Crystal, Symmetry, Theory, Result, expt.
Ag23Hg(CO4)(AsO4)7, P1, r2SCAN, theoretical density 6.81 g/cm^3; signed distance to the hull of all other phases (positive above) 30 meV/atom; cohesive energy per atom 3.62 eV atom⁻¹, -
Na3As, "Cmcm, #63", r2SCAN+rVV10, cell volume per atom 25.1 Å^3/atom, Na3As (P63/mmc): volume 25.17 Å³/atom (diffraction)
Cu2CdSiS4, I-42m, HSE06 with spin-orbit coupling, energy gap E_g from the HSE06 hybrid functional with spin–orbit interaction 2.29 eV; HSE06 spin splitting at the valence band maximum 0.000 meV; VBM k-linear spin-splitting strength (HSE06+SOC) 0.07 eV Å; Rashba contribution to the spin texture at the valence band edge (HSE06) 0.00 %; HSE06 spin splitting at the conduction band minimum 0.000 meV; CBM k-linear spin-splitting strength (HSE06+SOC) 0.02 eV Å, "Cu2CdSiS4 (orthorhombic, Pmn21): band gap 2.45 eV"
MgAu2SnO4, "C2/c, #15", HSE06, cell volume per atom 13.4 Å^3/atom, -